Calculated properties

MnZnTe2 (P-3m1)
functional: HSE06
remark: not the ground state
calculated band gap: 0.00 eV
experiment: MnZnTe2 (alloy, F-43m): optical gap = 2.0 eV (UV-vis-NIR absorption edge)

Ta3Ru2Rh2Co5 (Pmm2), +1.5% biaxial strain in the (001) plane
functional: PBE
distance from Rh to its farthest first-shell neighbor: 2.704 Å
ε_⊥ (normal to the (001) plane): -1.589 %

MoC (P63/mmc)
functional: WC
DOS near E_F (about ±0.4 eV): 0.373 states/eV per atom

lead hafnium titanium oxide (Pb2HfTiO6) (P4/mmm)
functional: PBEsol
remark: doubtful
electron effective mass m*: 0.73 mₑ

silver chromium diselenide (R3m), ε_biax = -1.5% in the (11-20) plane
functional: PBE
ε_⊥ (normal to the (11-20) plane): 1.528 %

Cd2SnGeO6 (R3), ε_biax = +0.5% in the (0001) plane
functional: PBE
ε_⊥ (normal to the (0001) plane): -0.493 %

Zr3Ag (Pm-3m), -1.5% biaxial strain in the (001) plane
functional: PBE
DOS near E_F (about ±0.2 eV): 1.287 states/eV per atom
mean Fermi velocity ⟨v_F⟩: 2.906 10⁵ m/s

RuPtGeSi (Pmn21)
functional: PBEsol
heat of formation: -0.57 eV atom⁻¹

zinc silicon nitride (R-3m)
functional: r2SCAN
remark: doubtful: it includes the strain energy of another functional's geometry
heat of formation: -0.44 eV atom⁻¹

ZrGe2SiSe8 (C2/m)
functional: LDA
cell volume per atom: 21.9 Å^3/atom

K2TeI6 (Fm-3m)
functional: PBEsol
remark: doubtful
hole effective mass (harmonic mean over directions): 0.734 mₑ

ordered ZnSe0.8Te0.2 (I-4m2)
functional: LDA
heat of formation: -0.62 eV atom⁻¹

Mg4Se3Te (Cm), +3% biaxial strain in the (001) plane
functional: PBE
calculated band gap: 2.13 eV

tin silicide (SnSi2) (I4/mmm), ε_biax = -0.75% in the (110) plane
functional: PBEsol
cell volume per atom: 18.6 Å^3/atom

cerium hexaboride (Pm-3m)
functional: r2SCAN
remark: doubtful
DOS near E_F (about ±0.2 eV): 0.733 states/eV per atom
spin polarisation near the Fermi level: 76.89 %

zirconium platinum sulfide (ZrPtS4) (P2/m)
functional: LDA
remark: doubtful: it includes the strain energy of another functional's geometry
heat of formation: -1.01 eV atom⁻¹